Calculated properties

| Crystal | Space group | Case | Functional | Remark | Result | experimental value |
|---|---|---|---|---|---|---|
| Rb12O5F2 | #12 | - | r2SCAN | - | formation energy -1.39 eV per atom | - |
| Sc3Bi2Te | #12 | - | the RPA on formation and cohesion (on r2SCAN's orbitals) | - | formation energy by the RPA -0.97 eV per atom; cohesive energy by the RPA 4.14 eV per atom | - |
| Zr6C3O2 | #12 | helium interstitial defect | r2SCAN | - | binding energy of one added He atom -2.76 eV; volume that one added He atom takes up 5.1 Å³; change of the cell's net moment with one He atom added 0.00 μB | - |
| Mn7ZnN2 | #123 | - | optB86b-vdW | - | surface energy of the lowest termination of the easiest face 1.61 J/m²; work function of the lowest termination of the easiest face 4.45 eV | - |
| RuPt3 | P4/mmm | - | r2SCAN | - | bulk modulus 286 GPa | - |
| Sr3GaO | Pm-3m | (221) surface | r2SCAN | - | work function 2.60 eV | - |
| La4GeTe3 | #65 | - | r2SCAN+rVV10 | - | shear modulus 32 GPa; Young's modulus 81 GPa | - |
| Ti2V4O9 | #165 | - | r2SCAN+U | - | net magnetic moment 0.00 μB per atom | - |
| WMo3Se8 | P-6m2 | - | r2SCAN+rVV10 | - | shear modulus 36 GPa; Young's modulus 86 GPa | - |
| La2YO3 | #164 | - | r2SCAN | - | elongation of the equilibrium shape 1; flatness of the equilibrium shape 1.05; share of the equilibrium shape on its main form of face 57 %; mean surface energy of the equilibrium shape 0.976 J/m²; formation energy of a 5 nm particle -2.955 eV per atom; sphericity of the equilibrium shape 0.92 | - |
| Y5Tl2Te2 | #64 | rich: Y | r2SCAN | - | surface energy of the lowest termination of the easiest face at the Y-rich limit 0.48 J/m² | - |
| AlS | #166 | - | r2SCAN+rVV10 | - | net magnetic moment 0.00 μB per atom | - |
| AgInSeS(110) surface | #9 | - | r2SCAN+rVV10 | - | surface energy 0.49 J/m² | - |
| TlAg2GaTe4(100) surface | #82 | - | r2SCAN | on (100), next to Ga and Te | barrier to splitting gaseous H2 in r2SCAN 1.265 eV; energy of H2's fragments side by side in r2SCAN 0.51 eV; transition-state energy for splitting H2 in r2SCAN 1.26 eV | - |
| Fe7Al3 | #123 | - | r2SCAN | - | largest atomic moment 2.70 μB; magnetisation 0.00 T; size of the spin polarisation at Fermi level 0.00 %; lead of parallel spins over the best other order -8 meV per magnetic atom | - |
| HgZnS2 | R3m | - | r2SCAN | - | shear modulus 22 GPa; Young's modulus 59 GPa | - |
| CdZn4Te5 | I-4 | - | r2SCAN | - | formation energy -0.56 eV per atom | - |
| Ca16Mg7FeBi16 | P1 | - | r2SCAN+rVV10 | - | density 5.69 g/cm³; energy above competing phases 29 meV/atom; cohesive energy 3.20 eV/atom | - |
| GdVO4 | #141 | - | HSE06 | the magnetic order is undecided | net magnetic moment 0.00 μB per atom | - |
| Hf8Zr7TaO32 | #1 | - | r2SCAN | - | density 8.52 g/cm³; energy above competing phases 36 meV/atom; cohesive energy 7.63 eV/atom | - |
| Ag8Zn3CoSc4F28 | #2 | - | r2SCAN | - | shear modulus 22 GPa; Young's modulus 59 GPa | - |
| SrAc5Se8 | #82 | - | r2SCAN+rVV10 | - | shear modulus 29 GPa; Young's modulus 75 GPa | - |
| rhombohedral BiAlO3 | #161 | - | r2SCAN+rVV10 | - | density 8.59 g/cm³; energy above competing phases 29 meV/atom; cohesive energy 5.29 eV/atom | density = 8.201 g/cm³ (perovskite, from unit-cell volume) |
| La4Mg7Ge6 | #12 | - | PBEsol | - | bulk modulus 61 GPa | - |
| Cu2Ga2Te3Se(20-1) surface | #5 | - | r2SCAN | - | surface energy 0.43 J/m² | - |
| Ca6Pd5 | #12 | - | r2SCAN | - | formation energy -0.62 eV per atom | - |
| Ge2AsS2(10-1) surface | #12 | - | r2SCAN+D4 | perhaps lowered by a distortion | surface energy 0.25 J/m² | - |
| HgZnO2 | #166 | temperature: 300 | Boltzmann equation in r2SCAN | - | mean lattice thermal conductivity at 300 K by the Boltzmann equation in r2SCAN 7.99 W/(m K); lattice thermal conductivity in its worst direction at 300 K by the Boltzmann equation in r2SCAN 6.44 W/(m K); ratio of the best direction's lattice thermal conductivity to the worst's at 300 K by the Boltzmann equation in r2SCAN 1.72; mean width of the phonons, as a share of their frequency, at 300 K by the Boltzmann equation in r2SCAN 3.90 %; share of the lattice thermal conductivity that is tunnelling between modes at 300 K by the Boltzmann equation in r2SCAN 2.61 % | - |
| MgPt5 | #65 | platinum self-interstitial | r2SCAN | with the framework broken | binding energy of one added Pt atom -4.68 eV | - |
| chalcopyrite CuGaTe2 | - | - | r2SCAN with spin-orbit coupling | - | split-off energy of the valence edge in r2SCAN 0.571 eV; spin splitting at the valence edge in r2SCAN 0.000 meV; linear coefficient of the valence edge's spin splitting in r2SCAN 0.14 eV Å; share of Rashba's pattern in the valence edge's spins in r2SCAN 0.00 %; share of the valence edge's spins on one axis in r2SCAN 50 % | - |
| Ge4Te3S(21-31) surface | #160 | - | r2SCAN+rVV10 | - | surface energy 0.40 J/m² | - |
| CaSe | F-43m | - | r2SCAN+rVV10 | - | calculated least direct gap 3.74 eV | CaSe (Fm-3m): smallest direct gap = 4.9 eV |